Simulation summary

## α-Zr (P63/mmc), +1% biaxial strain in the (10-10) plane
DFT-PBE results
c: 5.224 Å
D_calc: 6.399 g cm⁻³
avg. NN distance r_NN: 3.207 Å
shortest Zr–X distance (X in the first shell): 3.207 Å
longest Zr–neighbour distance in the first coordination sphere: 3.265 Å
strain perpendicular to the (10-10) plane: -0.871 %
experiment: unstrained Zr (hcp, P63/mmc): a = 3.22, c = 5.123 Å; unstrained Zr (hexagonal, P63/mmc): density 6.506 g/cm³ (293 K)

## GeBi2Te4, isolated sheet, +0.8% in-plane biaxial strain
HSE06@PBE results
calculated minimum direct energy gap: 1.049 eV

## MoCd3 (Pm-3m, cubic)
LDA (VWN) results
D(E) averaged from about 0.2 eV below to about 0.2 eV above E_F: 0.587 states/eV per atom
mean carrier speed at the Fermi energy: 2.701 10⁵ m/s

## Pd (Fm-3m)
PET-MAD-S 1.6 (machine-learned potential) results
polycrystalline longitudinal elastic wave velocity v_l: 4.369 km/s
transverse wave speed c_T in a polycrystalline solid: 1.819 km/s
elastic Debye temperature θ_D: 249.1 K
experiment: longitudinal speed of sound 4.599 km/s (298 K, quasi-isotropic), transverse speed of sound 2.005 km/s (cubic, 0 K), Debye temperature 274 K (compiled low-temperature limit)

## GaBiO4 (P3121, trigonal)
DFT-PBE results
remark: doubtful
m_h* (harmonic average over directions): 5.091 m₀

## WO3 (P-421m, tetragonal), +2% biaxial strain parallel to (001)
DFT-PBE results
m_e*: 0.47 m₀
experiment: unstrained WO3 (P21/c): electron mass 0.9 m_e (298 K, approximate value)

## SnGe3Se4 (Pm, monoclinic), uniaxially strained by +0.75% along [010]
rev-vdW-DF2 results
E_strain: 0.208 meV per atom
uniaxial normal stress (compression negative): 0.370 GPa

## tetragonal perovskite SrRuO3 (I4/mcm, tetragonal)
DFT-PBEsol results
net spin moment: 0.3 μB per atom
experiment: SrRuO3 (GdFeO3-type orthorhombic perovskite, Pnma): saturation moment per atom 0.32 μB (approximate)